When Hf3VC4 (Pm-3m) is calculated with LDA, the mean density of states in a window of roughly ±0.2 eV centred on E_F is 0.322 states/eV per atom.
We ran PET-OMAD-S (machine-learned potential) on ZrPdAuAl (Imm2) and found that its maximum phonon frequency at Γ (simulation cell) is 246.2 cm⁻¹.
When GeTi2SiSb2 (P-4m2) is calculated with PBEsol+DMFT, the largest local d moment surviving at long times in the paramagnet is 0.089 μB, the max. instantaneous d moment is 1.646 μB and the effective mass enhancement is 1.121.
When V2Os (P-3m1) is calculated with r²SCAN, the mass density is 12.12 g/cm³, the ⟨d_NN⟩ is 2.560 angstrom, the cell parameter a is 4.226 angstrom, the unit-cell edge length c is 5.178 angstrom and the average nearest-neighbor distance at the 8-coordinate V site is 2.586 angstrom.
When TaV2W3 (Amm2) is calculated with PET-OMAD-S (machine-learned potential), the G_H is 68.97 GPa, the polycrystalline Young's modulus (Hill) is 188.0 GPa, the ν_VRH is 0.363, the longitudinal wave velocity of the polycrystalline aggregate is 4.585 km/s, the polycrystalline shear wave velocity is 2.127 km/s and the Debye temperature from elastic constants is 288.2 K.
When ordered Zn0.5Cd0.5O (P4/mmm) (uniaxial [001] strain of +3.6%) is calculated with PBEsol+U (remark: without LO-TO splitting), the highest phonon wavenumber at q = 0 (without LO–TO splitting) is 465 cm⁻¹.
We ran WC on TiV2Si6 (C222) (remark: doubtful: it includes the strain energy of another functional's geometry) and found that its formation energy from the elements is -0.57 eV per atom.
We ran PBEsol on La2CdSi (Pmmm) (remark: without LO-TO splitting) and found that its highest phonon wavenumber at q = 0 (without LO–TO splitting) is 252 cm⁻¹.
We ran PBEsol on ordered AgTe0.25S1.75 (P1) (remark: doubtful) and found that its average high-frequency dielectric constant is 9.770 and its n_∞ (orientational average) is 3.126.
When BiSbS2O2 (Cmcm) is calculated with PBEsol, the volume is 17.9 Å3/atom.
We ran MACE-MPA-0 (machine-learned potential) on LuAuO2 (R-3m) and found that its bulk modulus is 130 GPa.
We ran PET-OMat-S (machine-learned potential) on Li2MgCdN2 (R3m) and found that its formation energy from the elements is -0.34 eV per atom.
When half-Heusler ErPtBi (+1% (001) biaxial strain) is calculated with PBEsol, the mass density is 12.73 g/cm³, the ⟨d_NN⟩ is 2.893 angstrom, the shortest Er nearest-neighbour distance is 2.893 angstrom, the longest Er bond length in the first coordination shell is 2.893 angstrom and the out-of-plane strain ε_⊥ for the (001) orientation is -0.856 %.
When TaCu2Al (Fm-3m) is calculated with EAM (force field), the c11 is 99.29 GPa, the c12 is 105.1 GPa and the c44 is 58.41 GPa.
We ran PBEsol on NaRbBi2S4 (C2) and found that its calculated lowest direct band-gap energy E_dir is 1.410 eV.
When potassium cyanide (Pmmn) (+2.25% [001]/[100] shear strain) is calculated with r²SCAN, the strain energy per atom is 0.151 meV per atom and the shear stress τ is 0.100 GPa.
We ran HSE06 on Ru4Hf3Si (Im-3m) and found that its calculated band-gap energy is 0.00 eV.
When InGaAlN3 (Cm) is calculated with PBEsol, the average electron effective mass is 0.16 m₀.
We ran PBEsol+D4 on nitrogen monosulfide (P2_1/c) (at a pressure of 6 GPa) (remark: doubtful: a label or description may not fit the structure that was computed) and found that its lowest optical phonon frequency at Γ (imaginary shown as negative) is 134.1 cm⁻¹.
We ran HSE06 on RbNiSbF6 (P3) and found that its largest on-site spin moment is 1.783 μB.
When TiRhCo2 (P4/mmm) is calculated with MACE-MPA-0 (machine-learned potential), the volume is 12.7 Å3/atom.
We ran HSE06 on D019 MoIr3 (+0.75% (0001) biaxial strain) and found that its volume is 14.3 Å3/atom. In experiments on unstrained MoIr3 (P63/mmc), the volume is 14.29 Å³/atom (diffraction).
We ran r²SCAN on MgZn2SbS4 (I-42m) and found that its volume is 23.1 Å3/atom.
We ran vdW-DF-cx on AuSnSb (P3m1) (at 1.5 GPa) and found that its lowest optical phonon frequency at Γ (imaginary shown as negative) is 94.15 cm⁻¹.